tetragonal CsAuBr3 perovskite (I4/mmm)
functional: r²SCAN+D3
volume: 33.7 Å³ per atom

CdTl$_{4}$I$_{6}$ (P4/mnc)
functional: DFT (r2SCAN)
volume: 38.6 Å³ per atom
measured: volume 37.20 Å³/atom (293 K, diffraction)

B2 GaNi (Pm$\bar{3}$m)
functional: r²SCAN+rVV10
volume: 11.8 Å³ per atom
measured: volume 12.02 Å³/atom (diffraction)

NiLu (Pnma)
functional: r²SCAN+D3
volume: 18.1 Å³ per atom

AgZr$_{2}$ (I4/mmm)
functional: vdW-DF2
volume: 22.9 Å³ per atom
measured: volume 21.08 Å³/atom (diffraction)

niobium tin carbide MAX phase
functional: OFR2
volume: 15.8 Å³ per atom

VAgK$_{2}$S$_{4}$ (Fddd)
functional: DFT (r2SCAN)
volume: 26.4 Å³ per atom
measured: volume 26.18 Å³/atom (diffraction)

cassiterite (tin dioxide), on the r2SCAN structure
functional: AFQMC
remark: in a supercell of 12 atoms, carried to the infinite crystal by the RPA
volume: 12.0 Å³ per atom
measured: volume 11.91 Å³/atom (diffraction)

K2S (Fm-3m)
functional: DFT-PBEsol
volume: 32.9 Å³ per atom
measured: volume 33.65 Å³/atom (diffraction)

half-Heusler lithium zinc phosphide
functional: DFT (r2SCAN)
volume: 15.5 Å³ per atom
measured: volume 16.08 Å³/atom (diffraction)

L12 Pd$_{3}$La
functional: rVV10
volume: 19.5 Å³ per atom
measured: volume 18.89 Å³/atom (diffraction)

rubidium iron molybdate (RbFeMo$_{2}$O$_{8}$) (P$\bar{3}$m1)
functional: r²SCAN+D3
remark: D3 may have made this false
volume: 18.0 Å³ per atom

In$_{3}$Gd (Pm$\bar{3}$m)
functional: optB88-vdW
volume: 25.3 Å³ per atom

half-Heusler titanium nickel tin
functional: AM05
volume: 16.8 Å³ per atom
measured: volume 17.44 Å³/atom (diffraction)

Pb2Nb2O3(SeO3)4 (C2/c)
functional: revTPSS
volume: 16.0 Å³ per atom
measured: volume 15.45 Å³/atom (293 K, diffraction)

dimorphite (tetraarsenic trisulfide)
functional: revPBE
remark: it relaxed far from the starting structure
volume: 64.3 Å³ per atom
measured: volume 26.28 Å³/atom (diffraction)

indium vanadate-III
functional: AM05
volume: 13.7 Å³ per atom
measured: volume 13.53 Å³/atom (diffraction)

VNaSi$_{2}$O$_{6}$ pyroxene
functional: optB86b-vdW
volume: 10.7 Å³ per atom
measured: volume 10.70 Å³/atom (diffraction)

FLiBe (Li$_{2}$BeF$_{4}$) (R$\bar{3}$)
functional: AM05
volume: 11.1 Å³ per atom
measured: volume 10.82 Å³/atom (diffraction)

CuBaB$_{2}$O$_{5}$ (C2)
functional: hybrid DFT (HSE06)
volume: 13.3 Å³ per atom
measured: volume 13.04 Å³/atom (diffraction)

1T-ZrSe2 (P-3m1)
functional: DFT (LDA)
volume: 23.4 Å³ per atom

alpha-manganese molybdate
functional: DFT (r2SCAN)
volume: 14.1 Å³ per atom
measured: volume 14.23 Å³/atom (diffraction)

D022 TaPd3 (I4/mmm)
functional: MACE-MPA-0 (a learned potential that was trained on PBE), at its own relaxed structure and not DFT's
volume: 15.5 Å³ per atom
measured: volume 15.01 Å³/atom (diffraction)

anglesite (lead sulfate)
functional: DFT-PBE
volume: 14.1 Å³ per atom